DFT results

TiZrSr2N4 [P4/nmm, #129] | HSEsol | atomic volume 15 Å3/atom
Li2La8Si6O26 [P-6, #174] | DFT (r2SCAN) | atomic volume 14 Å3/atom
Sn4In7Zn4MoP16 [P-4, #81] | DFT (r2SCAN) | atomic volume 24 Å3/atom
V11AuAg12F72 [P2/m, #10] | DFT (r2SCAN) | atomic volume 15 Å3/atom
Na2Ba4C12H7 [P-3m1, #164] | r2SCAN+rVV10 | atomic volume 14 Å3/atom
famatinite-type In0.75Ga0.25As [I-42m, #121] | DFT (r2SCAN) | atomic volume 27 Å3/atom
AgK2SbS4 [I-4, #82] | r2SCAN+rVV10 | atomic volume 28 Å3/atom [measured: AgK2SbS4 (Pnn2): volume 27.04 Å³/atom (diffraction)]
cubic perovskite BZO | DFT (r2SCAN) | atomic volume 15 Å3/atom [measured: volume 14.73 Å³/atom (diffraction)]
AgMgInTe3 [C2221] | r2SCAN+rVV10 | atomic volume 33 Å3/atom
Al2Te2Se [Imm2, #44] | r2SCAN+rVV10 | atomic volume 30 Å3/atom
PdSiSe3 [P4212, #90] | rev-vdW-DF2 | atomic volume 24 Å3/atom
HT-lithium cobaltate | hybrid DFT (HSE06) | atomic volume 8 Å3/atom [measured: volume 8.06 Å³/atom (diffraction)]
Nb2Se [P4/ncc, #130] | r2SCAN+rVV10 | atomic volume 20 Å3/atom [measured: Nb2Se (C2/m): volume 18.51 Å³/atom (diffraction)]
Ni9Cu3Ge4Si2 [P-62m] | DFT (r2SCAN) | atomic volume 12 Å3/atom
AlBeMgCuS4 [P21/c, #14] | DFT (r2SCAN) | atomic volume 19 Å3/atom
calcium gadolinium aluminate [I4mm, #107] | DFT (r2SCAN) | atomic volume 11 Å3/atom